{"formula": "TiWPtCu", "sg": "Pmmm", "xc": "HSE06 hybrid DFT", "theoretical band gap [eV]": 0.00}
{"formula": "TePBr", "sg": "P3m1", "xc": "rev-vdW-DF2", "theoretical band gap [eV]": 0.66}
{"formula": "Sc2VC2", "sg": "C2/c", "xc": "N12", "theoretical band gap [eV]": 0.00}
{"formula": "Ti3HfC2N2", "sg": "Cmmm", "case": "at the lattice parameters of Ti3NbC2N2", "xc": "optB88-vdW", "theoretical band gap [eV]": 0.00}
{"formula": "Cd4SSeTe2", "sg": "R3m", "xc": "DFT (PBEsol)", "remark": "doubtful: the gap is so narrow that the bands may be crossed or inverted", "theoretical band gap [eV]": 0.03}
{"formula": "Cd3SbBr2Cl", "sg": "Pm", "xc": "GW (G0W0 from r²SCAN)", "theoretical band gap [eV]": 1.75}
{"formula": "LuAg2Al", "sg": "Fm-3m", "xc": "BEEF-vdW", "theoretical band gap [eV]": 0.00}
{"formula": "V2Mn", "sg": "I4/mmm", "case": "-1.5% biaxial strain in the (110) plane", "xc": "DFT (PBEsol)", "theoretical band gap [eV]": 0.00}
{"formula": "Al6N5As", "sg": "P31m", "xc": "HSE06 hybrid DFT", "theoretical band gap [eV]": 3.98}
{"formula": "Sn3SSe5", "sg": "P3m1", "case": "at the lattice parameters of Pt3SSe5", "xc": "optPBE-vdW", "theoretical band gap [eV]": 0.00, "expt.": "unstrained Sn3SSe5 (alloy, P-3m1): optical gap = 1.41 eV (300 K, piezoreflectance)"}
{"formula": "CsBa2TlI6", "sg": "R3", "xc": "r2SCAN meta-GGA", "theoretical band gap [eV]": 4.37}
{"formula": "ordered SnS1.75Se0.25", "sg": "R3m", "case": "under 6 GPa", "xc": "SCAN", "theoretical band gap [eV]": 1.04}
{"formula": "ordered Cd0.25Zn0.75S", "sg": "P-4m2", "xc": "GW (G0W0 from r²SCAN)", "theoretical band gap [eV]": 3.05, "expt.": "Cd0.25Zn0.75S (alloy, P63mc): band gap = 3.2 eV (film, optical absorption)"}
{"formula": "La4RuIrAg2", "sg": "Pm", "xc": "r2SCAN meta-GGA", "theoretical band gap [eV]": 0.00}
{"formula": "BaGeP2Se8", "sg": "C2/m", "xc": "vdW-DF-cx", "theoretical band gap [eV]": 0.00}
{"formula": "Rb4KH5", "sg": "R-3m", "case": "-1% biaxial strain in the (0001) plane", "xc": "DFT (PBEsol)", "theoretical band gap [eV]": 2.72}